Calculations on Al4PAs3 (Pmm2) (+0.75% biaxial strain in the (001) plane) with GFN1-xTB (tight binding) yield a strain energy of 0.627 meV per atom and a ⟨σ_∥⟩ (tension positive) of 0.612 GPa.
With PBEsol, we obtain for YSc2AlN4 (yttrium scandium aluminum nitride) (Pmmm) a crystal density of 4.795 g/cc and a mean nearest-neighbour distance of 2.173 Å.
With LDA, we obtain for Ti2CO2 (I-4m2) (on the lattice of Ge2CO2) a calculated E_gap of 0.88 eV.
With PBEsol, we obtain for W2AlN3 (tungsten aluminum nitride) (Immm) a density of states N(E) averaged over approximately E_F ± 0.4 eV of 0.243 states/eV per atom.
With HSE06, we obtain for BaHI (barium hydride iodide) (P4/nmm) a calculated E_gap of 3.83 eV.
With PET-MAD-S 1.6 (machine-learned potential), we obtain for Li4CuAsF3 (P6/mmm) a G_Hill of 17.57 GPa, a VRH-averaged elastic modulus E of 46.37 GPa, a C11 of 68.93 GPa, a C12 of 25.01 GPa, a C13 of 22.24 GPa and a C33 of 117.8 GPa.
Calculations on fcc cobalt with PBEsol yield a C44 of 165.9 GPa, a maximum local spin moment of 1.670 μ_B, a transverse elastic wave velocity in the polycrystal of 3.519 km/s and a Debye temperature derived from elastic moduli of 535.3 K. In the lab, Co (Fm-3m) shows a C44 of 92 GPa (298 K) and a Debye temperature of 410 K (cubic). In the lab, Co (P63/mmc) shows a transverse speed of sound of 3000 m/s. In the lab, Co (cubic close-packed (fcc), nanocrystalline, Fm-3m) shows an ordered moment of 1.8 μB (film, 21.6 nm, for Co, 300 K, SQUID magnetometry).
With EAM (force field), we obtain for hexagonal close-packed tantalum metal (remark: doubtful: it relaxed to a cell whose proportions differ from the given one's by over 8%) a cell volume per atom of 17.7 Å3/atom. As measured, Ta (P-421m) has a volume of 18.41 Å³/atom (diffraction).
Calculations on ZrCS (C2/m) (-2% biaxial strain in the (001) plane) with PET-OMat-S (machine-learned potential) yield a strain energy of 8.680 meV per atom and a ⟨σ_∥⟩ (tension positive) of -4.754 GPa.
With PET-OMAD-S+D3(BJ) (machine-learned potential), we obtain for InGaSeTe (R3m) (-1.5% biaxial strain in the (0001) plane) a strain energy of 3.253 meV per atom and a ⟨σ_∥⟩ (tension positive) of -1.326 GPa.
Calculations on InAlSb2 (indium aluminum antimonide) (P3m1) with PBE yield a G_Hill of 23.08 GPa, a VRH-averaged elastic modulus E of 58.53 GPa, a C11 of 75.60 GPa, a C12 of 28.93 GPa and a C13 of 20.20 GPa.
Calculations on ZnSiN2 (P3m1) (+0.75% biaxial strain in the (0001) plane) with MACE-MPA-0 (machine-learned potential) yield a cell volume per atom of 11.0 Å3/atom.
With MACE-MPA-0 (machine-learned potential), we obtain for Ag2TaAsO6 (R-3) a bulk modulus of 181 GPa.
Calculations on stannite-type CZGS with LDA yield an E_f of -0.57 eV per atom.
Calculations on CuNbO3 (R-3c) (-1% uniaxial strain along [11-20]) with PBE yield a cell volume per atom of 11.3 Å3/atom. Experimentally, unstrained CuNbO3 (C2/m) has a volume of 13.54 Å³/atom (diffraction).
With PBE, we obtain for CdZnO2 (cadmium zinc oxide) (P4/mmm) (on the lattice of MgZnO2) (remark: without LO-TO splitting) an ω_max(Γ) of 644 cm⁻¹.
Calculations on PaOBr3 (C2/m) with CHGNet 0.3.0+D3(BJ) (machine-learned potential) yield a lowest Γ-point phonon frequency excluding acoustic modes (imaginary reported as negative) of 16.94 cm⁻¹.
With PBE, we obtain for Ti3VWC5 (R3m) a density of states N(E) averaged over approximately E_F ± 0.2 eV of 0.401 states/eV per atom.
With PBE, we obtain for AuGaSi (gold gallium silicide) (F-43m) a crystal density of 8.545 g/cc, a mean nearest-neighbour distance of 2.650 Å, an a of 6.119 Å and a mean distance d_avg of the 4 nearest atoms from the Au site of 2.650 Å.
Calculations on InP (R-3m) with PBEsol yield an energy relative to zinc blende of 100.4 meV per atom.
Calculations on Rb3NbO8 (rubidium niobium oxide) (I-42m) with PBE (remark: doubtful) yield an orientationally averaged effective hole mass (harmonic average) of 4.581 m₀.
With PBE, we obtain for Pb2ZrTiO6 (PZT 50/50) (I4mm) an orientationally averaged effective hole mass (harmonic average) of 0.554 m₀.
With PBEsol, we obtain for Zn7SSe6 (Imm2) an orientationally averaged effective hole mass (harmonic average) of 0.243 m₀.
Calculations on Fe2Ni3 intermetallic (P-3m1) (-3% biaxial strain in the (0001) plane) with PET-OMat-S (machine-learned potential) yield a strain energy of 9.918 meV per atom and a ⟨σ_∥⟩ (tension positive) of -7.315 GPa.